With PET-OMat-S (machine-learned potential), we obtain for Zr2CoCuSn2 (space group P3m1) an E_form of -0.45 eV per atom.
With DFT (PBEsol), we obtain for KMnP (space group P4/nmm) (remark: doubtful) a near-Fermi-level density of states (DOS, window half-width ≈ 0.2 eV) of 0.505 states/eV per atom.
Calculations on ZnSiN2 (space group R3m) (+2.4% biaxial strain in the (0001) plane) with GW (G0W0 from PBE) yield a calculated E_gap of 1.66 eV.
With MACE-MPA-0 (machine-learned potential), we obtain for ordered PbS0.2Te0.8 (space group C2/m) a GH of 20.83 GPa, a Young's modulus (Voigt–Reuss–Hill average) of 53.14 GPa, a VRH Poisson's ratio of 0.275, an isotropic aggregate VP of 2.940 km/s, a transverse elastic wave velocity in the polycrystal of 1.637 km/s and a Debye temperature from elastic constants of 168.0 K.
Calculations on ordered Hf0.5Ti0.5S2 (space group I-4m2) with LAK yield a me* of 0.32 mₑ.
Experiment gives unstrained LaPd3 (Pm-3m) a volume of 18.85 Å³/atom (diffraction). Calculations on L12 LaPd3 (space group Pm-3m) (-1% biaxial strain in the (001) plane) with DFT (PBE) yield a mean atomic volume of 18.8 Å³ per atom.
In the lab, PtSb2 (Pa-3) shows a C11 of 260 GPa (pyrite, single crystal, 298 K, ultrasonic pulse-echo), a C12 of 68 GPa (pyrite, single crystal, 298 K, ultrasonic pulse-echo) and a C44 of 59 GPa (pyrite, single crystal, 298 K, ultrasonic pulse-echo). Calculations on pyrite-type PtSb2 (space group Pa-3) with MACE-MPA-0 (machine-learned potential) yield a GH of 47.12 GPa, a Young's modulus (Voigt–Reuss–Hill average) of 120.9 GPa, a C11 of 172.6 GPa, a C12 of 52.96 GPa, a C44 of 40.14 GPa and a VRH Poisson's ratio of 0.283.
With SevenNet-0+D3(BJ) (machine-learned potential), we obtain for Li3SrInTe4 (space group P-43m) a mean atomic volume of 32.8 Å³ per atom.
With optB88-vdW, we obtain for InPO3 (space group R3m) (+0.75% uniaxial strain along [11-20]) a calculated minimum direct band gap of 1.088 eV.
Calculations on ordered K0.5Li0.5NbO3 (space group R3m) (R3m order with 40% unlike pairs) with SevenNet-l3i5 (machine-learned potential) yield a mean atomic volume of 16.6 Å³ per atom.
Calculations on GaBiTe4 (space group P2/m) with PBE+D3(BJ) yield an E_form of -0.02 eV per atom.
Calculations on Fe3Ag3Ga2 (space group Pmmm) (+1.12% shear strain between [010] and [001]) with DFT (PBE) yield a near-Fermi-level density of states (DOS, window half-width ≈ 0.2 eV) of 0.729 states/eV per atom, a spin polarization near EF of -44.51 %, a highest spin magnetic moment among all atomic sites of 2.599 μB, a strain energy of 0.343 meV/atom and a shear stress component of 0.668 GPa.
Calculations on ordered In0.5Ga0.25Al0.25P (space group P-4m2) (on the lattice of In2GaAlAs4) with DFT (PBE) yield a Debye temperature from elastic constants of 342.6 K.
Calculations on MnCoSb2As2 (space group Pm) (at 8 GPa) with DFT (PBEsol) yield a near-Fermi-level density of states (DOS, window half-width ≈ 0.2 eV) of 0.597 states/eV per atom, a spin polarization near EF of -46.42 % and a highest spin magnetic moment among all atomic sites of 0.823 μB.
Calculations on AgInFe2Te4 (space group I-42m) with MACE-MPA-0 (machine-learned potential) (remark: without LO-TO splitting) yield a top zone-centre optical mode of 194 cm⁻¹.
With DFT (PBEsol), we obtain for Zr2WGe6 (space group C222) (+4.5% shear strain between [100] and [010]) a near-Fermi-level density of states (DOS, window half-width ≈ 0.2 eV) of 0.282 states/eV per atom, a strain energy of 11.16 meV/atom and a shear stress component of 4.847 GPa.